Computed values

the Ti-V-Mo compound Ti2VMo2 in R-3m, no. 166 was studied in r2SCAN, where its lattice constant a equals 4.425 Å, its lattice constant c equals 13.61 Å, its density equals 7.306 g/cm³, its mean distance to the nearest neighbour equals 2.649 Å, its shortest distance from V to its first shell of neighbours equals 2.733 Å and its longest distance from V to its first shell of neighbours equals 3.074 Å. Within r2SCAN, lanthanum cobalt copper carbide (LaCo3CuC) in P6/mmm, no. 191 is found to have a lattice constant a of 5.101 Å, a lattice constant c of 6.684 Å, a density of 8.626 g/cm³ and a mean distance to the nearest neighbour of 2.208 Å. Experiment gives UCu2P2O10 (C2/m) a = 14.04, b = 5.76, c = 5.028 Å (on the paper's own axes). UCu2P2O10 in C2/m, no. 12 was studied in PBEsol, where its lattice constant a equals 14.12 Å, its lattice constant b equals 5.775 Å, its lattice constant c equals 5.040 Å, its density equals 4.970 g/cm³, its mean distance to the nearest neighbour equals 1.651 Å and its β of the conventional cell equals 107.4 °. VCo4Ga3 in Cmcm (at 5 GPa) was studied in PBEsol, where its lattice constant a equals 5.590 Å, its lattice constant b equals 11.37 Å, its lattice constant c equals 5.653 Å, its density equals 9.171 g/cm³, its mean distance to the nearest neighbour equals 2.425 Å and its shortest distance from V to its first shell of neighbours equals 2.419 Å. In experiments on Mo5Ge3 (I4/mcm), a = 9.837, c = 4.973 Å (W5Si3 type). Within r2SCAN, molybdenum germanide (Mo5Ge3) in I4/mcm, no. 140 is found to have a lattice constant a of 9.847 Å, a lattice constant c of 4.958 Å, a density of 9.638 g/cm³, a mean distance to the nearest neighbour of 2.555 Å, a shortest distance from Ge to its first shell of neighbours of 2.479 Å and a longest distance from Ge to its first shell of neighbours of 2.820 Å. Within r2SCAN, PtAg3Cu4 in Pmm2 (+0.5% biaxial strain in the (100) plane) is found to have a lattice constant a of 3.823 Å, a lattice constant b of 3.993 Å, a lattice constant c of 7.461 Å, a density of 11.27 g/cm³, a mean distance to the nearest neighbour of 2.626 Å and a shortest distance from Pt to its first shell of neighbours of 2.608 Å. Within HSE06, lithium ytterbium telluride (LiYbTe2) in R-3m, no. 166 is found to have a lattice constant a of 4.266 Å, a lattice constant c of 21.03 Å, a density of 6.541 g/cm³ and a mean distance to the nearest neighbour of 3.022 Å. SnGe2SSe5 in Cm, no. 8 was studied in HSE06+D3, where its lattice constant a equals 6.296 Å, its lattice constant b equals 10.87 Å, its lattice constant c equals 6.300 Å, its density equals 5.320 g/cm³, its mean distance to the nearest neighbour equals 2.505 Å and its β of the conventional cell equals 90.69 °. Within r2SCAN, the Ni-Au-In compound Ni2AuIn2 in P3m1, no. 156 (at 8 gigapascals) is found to have a lattice constant a of 4.218 Å, a lattice constant c of 5.169 Å, a density of 11.34 g/cm³, a mean distance to the nearest neighbour of 2.537 Å, a shortest distance from In to its first shell of neighbours of 2.478 Å and a longest distance from In to its first shell of neighbours of 2.802 Å. In the lab, SrSnO3 (perovskite, Pnma) shows a density of 6.434 g/cm³ (from unit-cell volume). strontium tin oxide (SrSnO3) in Imma, no. 74 was studied in HSE06, where its lattice constant a equals 5.718 Å, its lattice constant b equals 8.050 Å, its lattice constant c equals 5.756 Å, its density equals 6.375 g/cm³, its mean distance to the nearest neighbour equals 2.144 Å and its shortest distance from O to its first shell of neighbours equals 2.054 Å. IrPb2 in Fm-3m was studied in r2SCAN, where its lattice constant a equals 6.638 Å, its density equals 13.77 g/cm³ and its mean distance to the nearest neighbour equals 2.874 Å. Experimentally, Ag3P11 (monoclinic, Cm) at ambient pressure has a density of 3.88 g/cm³ (X-ray density, X-ray diffraction). Within HSE06, silver phosphide (Ag3P11) in Cm, no. 8 (at 3 gigapascals) is found to have a lattice constant a of 12.86 Å, a lattice constant b of 7.475 Å, a lattice constant c of 6.530 Å, a density of 4.013 g/cm³, a mean distance to the nearest neighbour of 2.229 Å and a shortest distance from Ag to its first shell of neighbours of 2.448 Å.